First-principles data

According to GGA-PBEsol, Ba2ZrNbO6 [Fm-3m] has a volume per atom of 14.1 Å³ per atom.
According to GGA-PBEsol, SrCa2As2 [P-3m1] has a volume per atom of 29.7 Å³ per atom.
According to CHGNet 0.3.0 (machine-learned potential), hexagonal Ca₂NI [P6₃/mmc] (under biaxial strain of +1% in the (10-10) plane) has a volume per atom of 23.7 Å³ per atom.
According to r²SCAN, tetragonal InNbTa₂ [P4/mmm] has a volume per atom of 18.8 Å³ per atom.
At the r2SCAN-L level, orthorhombic MoC [Cmcm] (pressure: 8 GPa) shows a volume per atom of 10.8 Å³ per atom.
At the r2SCAN+SOC level, TaRu5Si4 [P4/mmm] (at 8 GPa) shows a volume per atom of 12.6 Å³ per atom.
At the GGA-PBEsol level, tetragonal V₂LuYO₈ [I-4] shows a volume per atom of 11.4 Å³ per atom.
At the HSE06 level, Ti4Ru [R-3m] shows a volume per atom of 15.9 Å³ per atom.
According to PET-MAD-S 1.6 (machine-learned potential), Mg4Te3Se [Pm-3m] has a volume per atom of 25.0 Å³ per atom.
At the GGA-PBEsol level, orthorhombic GaNi₂Y₂ [Immm] (under biaxial strain of -0.75% in the (001) plane) shows a volume per atom of 17.7 Å³ per atom.
According to r²SCAN, orthorhombic MgSO₄ [Cmcm] has a volume per atom of 10.9 Å³ per atom. In the lab, it shows a volume of 11.03 Å³/atom (300 K, diffraction).
At the Tersoff (force field) level, zinc-blende SiGe [F-43m] shows a volume per atom of 21.3 Å³ per atom.
At the r²SCAN level, cubic SnMnF₆ [Fm-3m] (remark: not the ground state) shows a volume per atom of 16.8 Å³ per atom. Experimentally, SnMnF6 (R-3) has a volume of 14.93 Å³/atom (diffraction).
According to r²SCAN, γ-Ge₃N₄ has a volume per atom of 9.9 Å³ per atom.
At the SevenNet-0 (machine-learned potential) level, monoclinic Nb₂Mg₂S₇ [C2/m] shows a volume per atom of 25.1 Å³ per atom.
At the r²SCAN level, NiCu2Sn [P4/mmm] shows a volume per atom of 13.5 Å³ per atom. When NiCu2Sn (Fm-3m) is measured, the volume is 13.26 Å³/atom (diffraction).